Calculated properties

PBEsol predicts that a (100)-oriented rutile chromium dioxide surface (film 6.6 angstroms in thickness) has a magnetic moment of 0.67 μB/atom. HSE06@PBE predicts that a (010)-oriented ordered Mg$_{0.25}$Zn$_{0.75}$O surface [#8] (film 6.5 angstroms in thickness) has a computed direct band gap of 3.582 eV. As measured, Mg0.25Zn0.75O (alloy, wurtzite, P63mc) has a band gap of 3.8 eV (film, 300 K, optical absorption). MACE-MPA-0 (machine-learned potential) gives Pd$_2$Ni$_5$IrSi$_8$ [#8] a cell volume per atom of 13.1 Å³ per atom. PBE predicts that the (010) surface of TiAl [C2/m] (13.2 Å film) has a computed electronic band gap of 0.00 eV. In experiments on bulk TiAl (P4/mmm), the band gap is 0 eV (metallic, no gap). PBE gives a (110)-oriented B2 ZrRu surface [#221] (film 9.1 angstroms in thickness) (remark: doubtful: it includes the strain energy of another functional's geometry) an E$_{surf}$ of 2.09 J m-2. PBEsol predicts that a (110) slab of NiPt (approximately 8 Å thick, {100} in cubic notation, with gold replacing the outermost platinum) has an electron work function of 5.27 eV. PET-MAD-S 1.6 (machine-learned potential) predicts that Li incorporated on the Ag sublattice (Li$_{Ag}$) in AgCu$_5$Sn$_2$ [#25] (1/4 substitution) has a ΔE$_{sub}$ of -0.82 eV. rev-vdW-DF2 gives a sheet of SnO [Pmn21] (3 layers) a harmonic mean of the directional hole effective masses of 2.292 m_0. PBEsol predicts that ordered Si$_{0.125}$Ge$_{0.875}$ [#215] has a theoretical density of 4.932 g/cc, a ⟨d$_{NN}$⟩ of 2.434 Å, a lattice parameter along the a axis of 5.653 Å, a mean interatomic distance between germanium and its 4 nearest neighbouring atoms of 2.452 Å and a mean interatomic distance between silicon and its 4 nearest neighbouring atoms of 2.420 Å. PET-OMAD-S (machine-learned potential) predicts that Ga3Al2PAs4 [Cm] has an enthalpy of formation of -0.37 eV atom⁻¹. rigid-ion Morse (force field) predicts that TiGe$_2$O$_6$ [#5] has a S-wave velocity of the polycrystalline material of 2.518 km/s and a Θ$_D$ (elastic) of 306.4 K. r2SCAN predicts that a (100)-oriented orthorhombic bismuth(III) selenide surface [#62] (film 11.7 angstroms in thickness) has a conduction band minimum below the vacuum level of 4.33 eV. MACE-MPA-0 (machine-learned potential) predicts that a (110)-oriented LaTaN$_2$O surface [#69] (film 11.2 angstroms in thickness) has an E$_{surf}$ of 1.01 J m-2. PBEsol gives a neutral Si monovacancy (V$_{Si}$) in WSiC$_2$ [#186] (relative to the pure elements, supercell of 32 atoms) an energy of formation of 4.16 eV. PET-MAD-S 1.6+D3(BJ) (machine-learned potential) predicts that zinc-blende silicon carbide has an enthalpy of formation of -0.37 eV atom⁻¹. Experimentally, it has a formation enthalpy of -62.7 kJ/mol (3C, 298 K). PBE gives a (001) slab of cobalt (approximately 12 Å thick) a lattice parameter along the a axis of 2.489 Å, a ⟨d$_{NN}$⟩ of 2.466 Å and a separation of the outermost nuclei along the surface normal of 10.52 Å. r2SCAN gives a (100)-oriented γ-triphosphorus pentanitride surface [#44] (film 5.2 angstroms in thickness) a ⟨d$_{NN}$⟩ of 1.560 Å, a film thickness (nucleus to nucleus) of 5.125 Å and a min. internuclear distance of 1.407 Å. PBEsol predicts that BaSrCu4O4 [I-4m2] has a computed electronic band gap of 1.63 eV. PBE predicts that the (001) surface of eta-Ta2N3 [Pnma] (8.1 Å film) (remark: doubtful: it includes the strain energy of another functional's geometry) has an E$_{surf}$ of 2.46 J m-2. HSE06+D3(BJ) gives a neutral Cd monovacancy (V$_{Cd}$) in orthorhombic cadmium diphosphide (24-atom simulation cell) (remark: doubtful) a computed width of the largest electronic gap close to E$_F$ of 1.263 eV. Measurements on undoped CdP2 (phase not stated) find a band gap of 1.93 eV (approximate). MACE-MPA-0 (machine-learned potential) predicts that a (110)-oriented thortveitite-type indium germanate surface (film 10.5 angstroms in thickness) has an E$_{surf}$ of 0.73 J m-2. LDA predicts that a two-dimensional (2D) nanosheet of BiSb$_3$Se$_2$Te$_4$ has an E$_{vac}$ − E$_{VBM}$ of 5.27 eV. r2SCAN gives NaLi$_2$C$_3$ [#44] (remark: doubtful) a harmonic mean of the directional hole effective masses of 2.591 m_0. PBEsol gives GaAl$_2$B$_5$N$_8$ [#6] a cell volume per atom of 7.7 Å³ per atom. optB88-vdW predicts that the (11-20) surface of In2GaP3 [P3m1] (8.1 Å film) has a conduction band minimum below the vacuum level of 3.95 eV. PBE+D3(BJ) predicts that Re$_4$S$_3$Se$_2$Te$_3$ [#8] has a mean interatomic distance between rhenium and its 6 nearest neighbouring atoms of 2.566 Å. PBE predicts that a neutral Na monovacancy (V$_{Na}$) in sodium iron arsenide [#129] (24-atom simulation cell) (remark: doubtful: the cells may be in different spin or electronic states, so their differences needn't come from the stated change) has a cell spin magnetic moment of 0.874 μ_B. PBE predicts that a neutral Cd self-interstitial (Cd$_{i}$) in CaCd$_2$As$_2$ [#164] (30-atom simulation cell) has a maximum displacement of a host atom from its unrelaxed position of 0.158 Å. HSE06@PBE predicts that W$_3$MoS$_4$Se$_4$ [#6] has a computed electronic band gap of 1.27 eV. r2SCAN gives Ti substituting for Ga (4-fold site) in GaAlO3 [Cm] (1 in 6) a cell spin magnetic moment of 1 μ_B and a maximum local spin moment of 0.616 μ_B. PBEsol predicts that a (101)-oriented diiron boride surface [#140] (film 6.4 angstroms in thickness) has an electron work function of 4.43 eV. As measured, Fe2B (I4/mcm) has a work function of 3.3 eV. PW91 predicts that a neutral Si monovacancy (V$_{Si}$) in beta-yttrium pyrosilicate [#12] (33-atom simulation cell) has a cell spin magnetic moment of 4 μ_B and a maximum local spin moment of 0.942 μ_B.